CaFe3O5 in Cmcm was studied in r2SCAN+U (remark: without LO-TO splitting), where its highest zone-center phonon frequency equals 698 cm⁻¹.

zinc thioaluminate (ZnAl2S4) in I-4 was studied in r²SCAN (remark: without LO-TO splitting), where its highest zone-center phonon frequency equals 449 cm⁻¹.

Y3ScO6 in R-3 was studied in r²SCAN (remark: without LO-TO splitting), where its highest zone-center phonon frequency equals 636 cm⁻¹.

Within r²SCAN, mullite-type Bi2Ga4O9 (remark: has imaginary modes; without LO-TO splitting) is found to have a highest zone-center phonon frequency of 865 cm⁻¹. Measurements on Bi2Ga4O9 (Pbam) find a highest zone-centre phonon of 851 cm⁻¹ (powder, FTIR absorption peak).